{"compound": "Cu2ZnI4", "space_group": "I-42m", "system": "neutral I vacancy, 35-atom cell", "method": "HSE06", "calculated widest gap near the Fermi level [eV]": 1.307, "calculated gap between filled and empty levels [eV]": 1.307, "net spin moment of the cell [μB]": 1, "largest spin moment on one atom [μB]": 0.277, "observed": "Cu2ZnI4 (I-42m): band gap 3.1 eV (film, optical absorption)"}
{"compound": "Na4MgGe2Se6", "space_group": "C2", "system": "substitutional Li impurity at the Na site (LiNa) (site 4 of 4), on 1 of 8 sublattice sites", "method": "HSE06", "calculated widest gap near the Fermi level [eV]": 2.906, "calculated gap between filled and empty levels [eV]": 2.906, "observed": "undoped Na4MgGe2Se6 (C2): band gap 2.53 eV (UV-vis-NIR diffuse reflectance)"}
{"compound": "Ga2Te5", "space_group": "I4/m", "system": "substitutional Mn impurity at the Te site (MnTe) (4-fold site), on 1 of 20 sublattice sites", "method": "DD-r2SCANH", "calculated widest gap near the Fermi level [eV]": 1.295, "calculated gap between filled and empty levels [eV]": 1.295, "net spin moment of the cell [μB]": 5, "largest spin moment on one atom [μB]": 4.699, "observed": "Ga2Te5 (I4/m): smallest direct gap 1.36 eV (film, optical absorption corrected for scattering)"}
{"compound": "BeZnS2", "space_group": "P-4m2", "system": "substitutional Te impurity at the S site (TeS), on 1 of 16 sublattice sites", "method": "GW (G₀W₀@HSE06)", "calculated widest gap near the Fermi level [eV]": 3.928, "calculated gap between filled and empty levels [eV]": 3.928}
{"compound": "Cs2Cd2SPo2", "space_group": "C2/m", "system": "neutral Cd self-interstitial (Cd(i)), 28-atom simulation cell", "method": "optB88-vdW", "calculated widest gap near the Fermi level [eV]": 0.469, "calculated gap between filled and empty levels [eV]": 0.469}
{"compound": "NaAg3S2", "space_group": "Fd-3m", "system": "substitutional Au impurity at the Ag site (AuAg), on 1 of 12 sublattice sites", "method": "r2SCANh", "calculated widest gap near the Fermi level [eV]": 1.893, "calculated gap between filled and empty levels [eV]": 1.893}
{"compound": "ordered In0.375Ga0.625Se", "space_group": "P3m1", "system": "substitutional Sn impurity at the Ga site (SnGa) (site 4 of 5), on 1 of 15 sublattice sites", "method": "DD-PBE0", "remark": "doubtful", "calculated widest gap near the Fermi level [eV]": 0.639, "net spin moment of the cell [μB]": 1}
{"compound": "La3InO6", "space_group": "Cmc21", "system": "substitutional As impurity at the O site (AsO) (site 4 of 4), on 1 of 24 sublattice sites", "method": "HSE06", "calculated widest gap near the Fermi level [eV]": 1.592, "calculated gap between filled and empty levels [eV]": 1.592, "net spin moment of the cell [μB]": 1, "largest spin moment on one atom [μB]": 0.465}
{"compound": "Cs2LuAgBr6", "space_group": "Fm-3m", "system": "neutral O at an interstitial site (O(i)), 30-atom simulation cell", "method": "DD-RSH-CAM", "calculated widest gap near the Fermi level [eV]": 5.749, "calculated gap between filled and empty levels [eV]": 5.749}
{"compound": "cubic TiS2", "system": "substitutional Ge impurity at the Ti site (GeTi), on 1 of 16 sublattice sites", "method": "B1WC", "remark": "doubtful", "calculated widest gap near the Fermi level [eV]": 0.421, "calculated gap between filled and empty levels [eV]": 0.421, "observed": "undoped TiS2 (1T, P-3m1): band gap 0.17 eV"}
{"compound": "Ca2AgO6At", "space_group": "R3", "system": "substitutional Te impurity at the At site (TeAt), on 1 of 4 sublattice sites", "method": "r²SCAN", "calculated widest gap near the Fermi level [eV]": 2.195, "calculated gap between filled and empty levels [eV]": 0.000}
{"compound": "LiLa2FeO6", "space_group": "R-3", "system": "substitutional In impurity at the Fe site (InFe), on 1 of 4 sublattice sites", "method": "SCAN0", "remark": "not the ground state; doubtful", "calculated widest gap near the Fermi level [eV]": 1.542}
{"compound": "anti-ReO3 Cu3N", "system": "substitutional Co impurity at the Cu site (CoCu), on 1 of 24 sublattice sites", "method": "HSE06", "calculated widest gap near the Fermi level [eV]": 0.785, "calculated gap between filled and empty levels [eV]": 0.785, "net spin moment of the cell [μB]": 2, "largest spin moment on one atom [μB]": 1.882, "observed": "undoped Cu3N (Pm-3m): band gap 1.75 eV"}
{"compound": "Zn5Se2Te3", "space_group": "Imm2", "method": "GW (G₀W₀@HSE06)", "calculated widest gap near the Fermi level [eV]": 2.252, "calculated gap between filled and empty levels [eV]": 2.252}
{"compound": "PdSi15O32", "space_group": "P1", "method": "HSEsol", "calculated widest gap near the Fermi level [eV]": 2.450, "calculated gap between filled and empty levels [eV]": 1.922, "largest spin moment on one atom [μB]": 0.766}
{"compound": "YSc4AlN6", "space_group": "Pmmm", "system": "In substituting for Sc (site 1 of 2), 1 in 8", "method": "GW (G₀W₀@HSE06)", "calculated widest gap near the Fermi level [eV]": 1.770, "calculated gap between filled and empty levels [eV]": 1.770}
{"compound": "4H-ZnS", "space_group": "P63mc", "method": "DD-RSH-CAM", "calculated widest gap near the Fermi level [eV]": 4.034, "calculated gap between filled and empty levels [eV]": 4.034, "observed": "band gap 3.85 eV (4H)"}
{"compound": "Cu2ZnSnS4", "space_group": "I-4", "method": "r2SCAN-L", "remark": "doubtful", "calculated widest gap near the Fermi level [eV]": 0.400}
{"compound": "ZnSiO3 ilmenite", "system": "substitutional Pb impurity at the Zn site (PbZn), on 1 of 14 sublattice sites", "method": "HSE06", "calculated widest gap near the Fermi level [eV]": 3.862, "calculated gap between filled and empty levels [eV]": 3.862}
{"compound": "TlCdCl3", "space_group": "Imma", "system": "substitutional Se impurity at the Cl site (SeCl) (site 2 of 2), on 1 of 18 sublattice sites", "method": "r²SCAN", "remark": "doubtful", "calculated widest gap near the Fermi level [eV]": 1.390}
{"compound": "Mg3IrO6", "space_group": "R-3", "method": "sX-LDA", "remark": "not the ground state", "calculated widest gap near the Fermi level [eV]": 1.504, "calculated gap between filled and empty levels [eV]": 1.504, "largest spin moment on one atom [μB]": 1.901}
{"compound": "zinc-blende CdS", "space_group": "F-43m", "system": "As substituting for Cd, 1 in 16", "method": "PBEsol", "calculated widest gap near the Fermi level [eV]": 1.145, "calculated gap between filled and empty levels [eV]": 0.000, "observed": "undoped CdS (zincblende, F-43m): band gap 2.4 eV (300 K, direct)"}
{"compound": "As2Se5", "space_group": "Fdd2", "method": "DD-RSH-CAM", "calculated widest gap near the Fermi level [eV]": 3.224, "calculated gap between filled and empty levels [eV]": 3.224}
{"compound": "CaV2O5", "space_group": "Pmmn", "system": "substitutional N impurity at the O site (N(O)) (next to 1 V), on 1 of 20 sublattice sites", "method": "r2SCAN+rVV10", "remark": "not the ground state; doubtful", "calculated widest gap near the Fermi level [eV]": 0.956}